Simulation summary

Within CHGNet 0.3.0 (machine-learned potential), rosiaite-type SrSb2O6 ((0001) plane strained biaxially by +1.5%) is found to have a volume of 15 Å³ per atom. Experiment gives unstrained SrSb2O6 (P-31m) a volume of 14.35 Å³/atom (294 K, diffraction).